With hybrid DFT (HSE06), we obtain for CuZnSn₂O₆ (space group R3) (under an applied pressure of 16 GPa) a calculated band-gap energy of 0.0 eV.
With PBE0@PBE, we obtain for orthorhombic CsPbCl₃ (space group Pnma) a calculated band-gap energy of 5.0 eV.
With optB86b-vdW, we obtain for ordered Sc₀.₅Al₀.₅N (space group C2/m) a calculated band-gap energy of 0.8 eV.
With PBE+D3+U, we obtain for orthorhombic ZnGeN2 (space group Pna21) (+4.5% biaxial strain in the (001) plane) a calculated band-gap energy of 1.7 eV. Experiment gives unstrained ZnGeN2 (Pna21) a band gap of 3.42 eV (powder).
With HSE06@PBE, we obtain for a 2D form of Bi₂Se₃ a calculated band-gap energy of 1.4 eV.
With DFT-PBEsol, we obtain for ordered InP₀.₅As₀.₅ (space group P3m1) a calculated band-gap energy of 0.0 eV.
With GW (G0W0 from PBEsol), we obtain for GeZrO₄ (space group Pmmn) a calculated band-gap energy of 2.7 eV.
With DFT-PBE, we obtain for TiTa₃Co₈ (space group P3m1) (-0.75% [0001] uniaxial strain) a calculated band-gap energy of 0.0 eV.
Calculations on cubic AgNbO₃ (constrained to the NaNbO₃ lattice) with hybrid DFT (HSE06) yield a calculated band-gap energy of 2.6 eV. Experiment gives unstrained AgNbO3 (Pbcm) a band gap of 2.8 eV (polycrystal, UV-vis absorption).
Calculations on WTiS₂Te₂ (space group P6̄m2) with DFT (r2SCAN) yield a calculated band-gap energy of 0.0 eV.
With hybrid DFT (HSE06), we obtain for Sr₂PbHfO₆ (space group Fm3̄m) a calculated band-gap energy of 4.2 eV.
Calculations on TaNb3P4 (space group Pm) with DFT-PBE yield a calculated band-gap energy of 0.0 eV.
Calculations on zincblende CdS (+1% [001] uniaxial strain) with HSE06@PBE yield a calculated band-gap energy of 2.0 eV. In the lab, unstrained CdS (cubic, F-43m) shows a band gap of 2.41 eV.
Calculations on SrCu₂O₃ (space group Cmmm) (-1.2% (010) biaxial strain) with DFT (r2SCAN) yield a calculated band-gap energy of 0.0 eV.
With DFT-PBE, we obtain for HfZrSn₂S₈ (space group C2/m) (under uniaxial strain of +1% in the [010] direction, other dimensions fixed) a calculated band-gap energy of 0.3 eV.
Calculations on Cr₃MnSi₄ (space group R3) (-1.6% (0001) biaxial strain) with DFT (LDA) yield a calculated band-gap energy of 0.0 eV.